Calculated properties

| Formula | Space group | Case | Theory | Remark | Calculated direct gap Eg^dir [eV] | observed |
|---|---|---|---|---|---|---|
| trigonal tellurium | #152 | geometry from r2SCAN plus rVV10 nonlocal correlation | r2SCANh | - | 0.72 | band gap = 0.33 eV |
| monoclinic arsenic telluride | - | - | r2SCAN0 | - | 1.45 | band gap = 1.0 eV (298 K) |
| wulfenite (lead molybdate) | #88 | structure relaxed at the r²SCAN level | evGW0 | - | 4.78 | - |
| La2S5Zr | #62 | structure relaxed at the r²SCAN level | G0W0@r2SCAN, plus r2SCAN's shift by spin-orbit coupling | - | 2.25 | - |
| Ba2InSmTe5 | #36 | - | r2SCAN+D4 | 4f levels left out | 1.05 | - |
| titanium tetrachloride | #14 | - | vdW-DF2 | - | 3.09 | - |
| magnesium orthoborate | #58 | - | HSEsol | - | 7.69 | - |
| perovskite BaZrS3 | Pnma | - | HSEsol | - | 1.70 | band gap = 1.73 eV (perovskite, direct, UV-Vis and photoluminescence) |
| CdCsGdSe3 | #63 | geometry from r2SCAN plus rVV10 nonlocal correlation | TASK | - | 3.31 | band gap = 2.54 eV (single crystal, (001) face) |
| rhombohedral bismuth triiodide | - | geometry from r2SCAN plus rVV10 nonlocal correlation | G0W0@r2SCAN | - | 3.60 | smallest direct gap = 1.96 eV (single crystal, spectroscopic ellipsometry) |
| P2S8Zn3 | #118 | - | r2SCAN0 | - | 4.47 | band gap = 3.12 eV (optical) |
| chalcopyrite CdSiAs2 | I-42d | on the r2SCAN structure | DD-r2SCANH with spin-orbit coupling | - | 1.45 | band gap = 1.6 eV |
| rock-salt strontium sulfide | - | - | vdW-DF2 | - | 3.10 | smallest direct gap = 4.83 eV (NaCl structure, 2 K, at X) |
| phenacite-type lithium molybdate | - | - | r2SCAN0 | - | 7.27 | - |
| Cs2ZnGe3S8 | P21/c | - | PBE0 | it relaxed far from the starting structure | 4.14 | - |
| beta-RuP4 | P-1 | on the r2SCAN structure | evGW0 | - | 1.84 | band gap = 0.64 eV (h, triclinic, powder, 400 to 550 K, thermal gap, twice the resistivity activation energy, resistivity vs temperature) |
| cobalt carbonate | #167 | - | r2SCANh | - | 3.60 | - |
| wakefieldite (yttrium orthovanadate) | - | structure relaxed at the r²SCAN level | CAM-B3LYP | - | 7.63 | band gap = 3.7 eV (host lattice of activated phosphor) |
| barite-type lead sulfate | - | - | HSE06+D3 | D3 may have made this false | 5.79 | - |
| InKSe2 | #15 | geometry from r2SCAN plus rVV10 nonlocal correlation | G0W0@r2SCAN, plus r2SCAN's shift by spin-orbit coupling | - | 3.04 | InKSe2 (C2/c): optical gap = 2.71 eV (at an unstated temperature, from a Tauc plot of absorption, on a film) |
| Li2SiO3 | Cmc21 | - | vdW-DF3-opt2 | - | 5.55 | - |
| Ag2GeS3 | #36 | structure relaxed at the r²SCAN level | HSE06 with spin-orbit coupling | - | 1.78 | smallest direct gap = 2.13 eV (powder, UV-vis diffuse reflectance) |
| chalcopyrite cadmium tin arsenide | - | HSE06-optimized structure | QSGW with the vertex | - | 0.26 | band gap = 0.26 eV (chalcopyrite) |
| antimony trifluoride | #40 | - | DFT (LDA) | - | 4.76 | - |
| CeWO4Cl | Pc | - | PBE0 | - | 3.87 | - |
| AgCs2F4 | #64 | - | rev-vdW-DF2 | - | 0.41 | - |
| CsCl-type thallium chloride | - | geometry from r2SCAN plus rVV10 nonlocal correlation | r2SCANh | - | 2.92 | smallest direct gap = 3.41 eV (CsCl structure, 4.2 K, X6+ to X6-) |
| manganese phosphorus trisulfide | #12 | geometry from r2SCAN plus rVV10 nonlocal correlation | CAM-B3LYP | - | 5.92 | band gap = 2.94 eV (layered MPS3 structure, 5 K, optical) |
| Gd3Ga5O12 garnet | - | - | DFT-r2SCAN | - | 4.05 | band gap = 5.7 eV (garnet, 298 K) |
| antifluorite magnesium plumbide | - | structure relaxed at the r²SCAN level | r2SCANh | - | 0.98 | - |
| zircon lutetium orthovanadate | - | structure relaxed at the r²SCAN level | HISS | - | 5.18 | band gap = 3.76 eV (optical absorption) |
| thallium vanadium sulfide | #217 | geometry from r2SCAN plus rVV10 nonlocal correlation | G0W0@PBE | - | 2.93 | band gap = 1.8 eV |